Computed values

Ta2Ca2O6F (space group Fd-3m, #227) by r2SCAN -> avg. Bader charge (Ca) 1.64 e, avg. Bader charge (Ta) 2.87 e, avg. Bader charge (O) -1.36 e, avg. Bader charge (F) -0.84 e
Sb2Te2Se (space group R3m, #160) by GW (G₀W₀@r2SCAN) -> computed smallest valence-to-conduction band separation at the same k-point 0.65 eV, VBM quasiparticle weight Z 0.76, quasiparticle residue at the bottom of the conduction band 0.76, computed E_g (with SOC) 0.26 eV, computed direct band gap with SOC 0.26 eV; vs expt.: Sb2Te2Se (alloy, R-3m): band gap = 0.42 eV (98 K, FTIR)
Ga2PtHf (space group Cmcm, #63) by r2SCAN -> mean atomic volume 16.6 A^3/atom
InIrGe (space group P4/nmm, #129) by r2SCAN -> free-carrier plasma energy without interband screening 6.32 eV, lowest principal unscreened plasma frequency 5.64 eV, position of the lowest plasmon resonance 14.98 eV, Q_LSP (−ε′/ε″) at 633 nm 0.54, solar-weighted absorptance of an optically thick sample 34 %, light transmittance τ_v of a 10 nm layer 38 %